Simulation summary

YScGa₄N₆ in Cm (under biaxial strain of -0.8% in the (100) plane) was studied in PBEsol, where its electron band mass equals 0.53 mₑ.
Ga4BAs5 in R3m was studied in GFN1-xTB (tight binding), where its Hill-averaged shear modulus GH equals 31.83 GPa, its Young's modulus E in the Hill approximation equals 82.58 GPa, its elastic constant C11 equals 109.4 GPa, its elastic constant C12 equals 51.15 GPa, its elastic constant C13 equals 38.33 GPa and its elastic constant C33 equals 137.6 GPa.
CuNi7 in Fm-3m was studied in PBEsol, where its cell volume per atom equals 10 Å3/atom.
Ag₃SnP₇ in P2₁/m was studied in r2SCAN, where its hole effective mass (harmonic mean over directions) equals 0.572 mₑ.
Ta₃Mo₂VC₆ in Pm (under biaxial strain of -1.5% in the (100) plane) was studied in PBE, where its maximum distance from C to its first-shell neighbors equals 2.321 Å and its lattice strain Δd/d0 of the (100) planes equals 1.223 %.
TaZr₂NbO₈ in P4̄m2 (at a pressure of 5 GPa) was studied in PBEsol, where its computed band gap Eg equals 0.0 eV.
In experiments on Si (Ia-3), the volume is 18.26 Å³/atom (diffraction). Within modified Tersoff (force field), Si in Ia3̄ is found to have a cell volume per atom of 18 Å3/atom.
Within r2SCAN, Ge₄SSe₇ in C2 is found to have a cell volume per atom of 28 Å3/atom.
high-temperature V3O5 in C2/c (-3% biaxial strain in the (001) plane, other dimensions held) was studied in CHGNet 0.3.0 (machine-learned potential), where its strain energy Es equals 22.23 meV/atom and its ⟨σ∥⟩ (tension positive) equals -12.19 GPa.
La3Tl in Pm-3m (+1.2% biaxial strain in the (001) plane) was studied in r2SCAN, where its crystal density equals 7.846 g/cm³, its mean nearest-neighbor separation equals 3.580 Å, its minimum distance from Tl to its nearest neighbors equals 3.580 Å, its maximum distance from Tl to its first-shell neighbors equals 3.627 Å and its lattice strain Δd/d0 of the (001) planes equals -1.443 %.
Within r2SCAN+D3(BJ), half-Heusler MgCuBi is found to have a lowest zone-center optical phonon frequency (negative if imaginary) of 149.4 cm⁻¹.
Experiment gives unstrained K2O (Fm-3m) a volume of 22.22 Å³/atom (diffraction). Within PBEsol, antifluorite K₂O (ε_[111] = +0.8%, uniaxial) is found to have a cell volume per atom of 21 Å3/atom.